Crystal	Space group	Case	Method	Remark	Result	observed
CaMgAg2Bi2 (111) surface	P2_1/m	-	r2SCAN+rVV10	-	surface energy 0.68 J/m²	-
CoIrP	Pnma	-	r²SCAN	-	largest atomic moment 1.49 μB; magnetisation 0.00 T; size of the spin polarisation at Fermi level 0.00 %; lead of parallel spins over the best other order -23.9 meV per magnetic atom	-
BaSr5Zr6(BO3)12	C2	-	DD-r2SCANH with spin-orbit coupling	-	calculated band gap 8.31 eV	-
BaY2WTe6	P2_1/m	-	r2SCAN+rVV10	-	volume 35.4 Å³ per atom	-
SrCoSc2S6	P6_3/mcm	-	r²SCAN	-	volume 24.5 Å³ per atom	-
InZr3F13	R-3m	-	r2SCAN+rVV10	-	volume 14.5 Å³ per atom	-
LaInO3 (lanthanum indium oxide)	P6_3/mmc	-	HSE	-	volume 15.6 Å³ per atom	LaInO3 (Pnma): volume 13.97 Å³/atom (295 K, diffraction)
CuOsO3	R-3c	-	r2SCAN+U	-	calculated band gap 0.10 eV	-
Sc3InSe4	R-3m	-	r2SCAN+rVV10	-	formation energy -1.60 eV per atom	-
Bi2Cu2Se5	R-3m	-	r2SCAN+rVV10	-	density 6.99 g/cm³; energy above competing phases 20 meV/atom; cohesive energy 3.29 eV/atom; states at Fermi level 0.26 per eV per atom	-
Bi4As2Se3	P-3m1	-	r2SCAN+D4	-	density 8.01 g/cm³; energy above competing phases 31 meV/atom	-
Sr2GaCrPO3	P4/nmm	-	r²SCAN	-	volume 15.1 Å³ per atom	-
Ba4Mn2TaSbO11F (112) surface	I4_1md	-	r²SCAN	-	surface energy 0.90 J/m²	-
IrWSe5	P1	-	r2SCAN+rVV10	-	formation energy -0.41 eV per atom	-
V2Mn2C3	R-3m	-	r²SCAN	-	volume 9.4 Å³ per atom	-
MgSc2WTe6	P-1	-	r²SCAN	-	net magnetic moment 0.00 μB per atom	-
Mn3MoN4	Pmn2_1	-	r²SCAN	not an altermagnet	spin polarisation of a current along its best direction 0.00 %; largest altermagnetic splitting 0.00 eV; mean altermagnetic splitting 0.000 eV	-
V4SiAs4	P2_1/m	-	r2SCAN+rVV10	-	formation energy -0.54 eV per atom	-
KFeO2 (potassium monoferrite)	Cc	-	r2SCAN+U	-	bulk modulus 61 GPa	-
Ti2Zn3Sn	I4/mmm	-	r²SCAN	-	net magnetic moment 0.00 μB per atom	-
Hf2B	C2/m	-	r²SCAN	-	density 12.67 g/cm³; energy above competing phases 9 meV/atom; cohesive energy 6.83 eV/atom; states at Fermi level 0.38 per eV per atom	-
RbTc4O8	I4/m	-	r²SCAN	-	volume 12.5 Å³ per atom	-
Fe4Os	I4/mmm	-	r²SCAN	-	shear modulus 97 GPa; Young's modulus 251 GPa	-
ordered Hg0.25Cd0.75Te	P-43m	temperature: 300, mass of: Hg, mass: 112.4	Boltzmann equation in r2SCAN+rVV10, with Hg's mass set to 112.4	-	mean lattice thermal conductivity at 300 K by the Boltzmann equation in r2SCAN, with one element's mass changed 1.79 W/(m K); lattice thermal conductivity in its best direction at 300 K by the Boltzmann equation in r2SCAN, with one element's mass changed 1.79 W/(m K); lattice thermal conductivity in its worst direction at 300 K by the Boltzmann equation in r2SCAN, with one element's mass changed 1.79 W/(m K); ratio of the best direction's lattice thermal conductivity to the worst's at 300 K by the Boltzmann equation in r2SCAN, with one element's mass changed 1.00; mean lattice thermal conductivity with one isotope of each element at 300 K by the Boltzmann equation in r2SCAN, with one element's mass changed 1.79 W/(m K); mean width of the phonons, as a share of their frequency, at 300 K by the Boltzmann equation in r2SCAN, with one element's mass changed 4.34 %	-
MgWN2	P2_1/m	-	r²SCAN	-	shear modulus 146 GPa; Young's modulus 365 GPa	-
Ba2Al2Se5	Pbca	-	r2SCAN+rVV10	-	formation energy -1.72 eV per atom	-
CrTe (chromium(II) telluride)	P6_3/mmc	-	r²SCAN	-	volume 23.6 Å³ per atom	-
Li3PO4 (lithium orthophosphate)	I-42m	-	r²SCAN	-	net magnetic moment 0.00 μB per atom	-
PtAgC	P-3	-	r²SCAN	-	density 12.39 g/cm³; energy above competing phases 52 meV/atom; cohesive energy 5.39 eV/atom; states at Fermi level 0.26 per eV per atom	-
SrAg2F8	P4/mcc	-	r²SCAN	-	volume 16.4 Å³ per atom	-
Ti4Ni3Sn4 (100) surface	P-43m	NSP calculation	r²SCAN	-	work function 4.08 eV	-
NbSeO4	Pnma	-	HSE06+D3	-	formation energy -1.80 eV per atom	-